Calculated properties

## Cd3HfRh8 in P3m1, #156
r2SCAN results
mean density of states in a window of roughly ±0.4 eV centred on E_F: 0.710 states/eV per atom

## Pb3Mg3S2Se4 in Cm, #8
r2SCAN results
orientationally averaged effective hole mass (harmonic average): 0.732 m₀

## KScC2O6 in R-3, #148
r2SCAN results
E_form: -2.30 eV/atom

## Sc2SiO in R-3m, #166
optB88-vdW results
remark: doubtful: it includes the strain energy of another functional's geometry
E_form: -1.95 eV/atom

## Cd6Ni in R-3, #148
PBEsol results
elastic modulus C33: 99.01 GPa
elastic modulus C44: 9.89 GPa
VRH Poisson's ratio: 0.439
longitudinal wave velocity of the polycrystalline aggregate: 3.146 km s⁻¹
isotropic aggregate V_S: 1.040 km s⁻¹
Debye characteristic temperature from elastic data: 133.2 K

## RhCo2 in Fd-3m, #227
BEEF-vdW results
net magnetization: 1.55 μ_B/atom

## beta-Co, spins parallel
WC results
mean density of states in a window of roughly ±0.4 eV centred on E_F: 1.156 states/eV per atom
spin polarization around the Fermi energy: -57.40 %
largest local spin magnetic moment μ_spin: 1.649 μ_B
observed: Co (cubic close-packed (fcc), nanocrystalline, Fm-3m): ordered moment 1.8 μB (film, 21.6 nm, for Co, 300 K, SQUID magnetometry)

## GaAl3P3Sb in R3m, #160
HISS+SOC results
theoretical minimum direct energy gap: 1.403 eV
orientationally averaged effective hole mass (harmonic average): 0.271 m₀
arithmetic mean of the Voigt and Reuss shear moduli: 50.07 GPa
E_VRH: 125.4 GPa
elastic modulus C11: 158.5 GPa
elastic modulus C12: 50.62 GPa

## Zn2SnGeO6 in R3
PBEsol results
E_form: -1.60 eV/atom

## BiAs3Se6 in P21/m, -0.75% biaxial strain in the (001) plane
HSE06 results
a-axis lattice constant: 11.65 angstrom
lattice parameter b: 3.801 angstrom
cell length c: 12.70 angstrom
ρ_calc: 5.588 g/cm^3
mean nearest-neighbour distance: 2.510 angstrom
distance from bismuth to the closest atom in its first coordination shell: 2.745 angstrom

## Be2Si2P3As in Pm, #6, P1 order with 50% unlike pairs
PET-OMat-S+D3(BJ) (machine-learned potential) results
arithmetic mean of the Voigt and Reuss shear moduli: 61.50 GPa
E_VRH: 150.5 GPa
max. Γ phonon freq. (computed cell): 633.1 cm⁻¹
configurational energy (C2 ordering taken as zero): 74.53 meV/atom
VRH Poisson's ratio: 0.223
longitudinal wave velocity of the polycrystalline aggregate: 7.588 km s⁻¹

## Pd2Si in Fm-3m, #225
PET-OMat-S (machine-learned potential) results
mean atomic volume: 15.6 A^3/atom
observed: Pd2Si (P-62m): volume 13.94 Å³/atom (diffraction)

## Fe8Si in I4/mmm, #139, no spin
PBEsol results
mean density of states in a window of roughly ±0.4 eV centred on E_F: 1.486 states/eV per atom
E − E_FM (reference started ferromagnetic): 4.93 meV per Fe atom

## V2Cr2Al5 in Immm, #71, -1% biaxial strain in the (001) plane
PBEsol results
mean atomic volume: 13.6 A^3/atom

## MnCo2PtNi4 in P4/mmm
MACE-MPA-0 (machine-learned potential) results
bulk modulus B: 192 GPa

## MoPt7 in P-6m2, #187
HISS results
softest optical mode frequency at q = 0 (negative if unstable): 40.99 cm⁻¹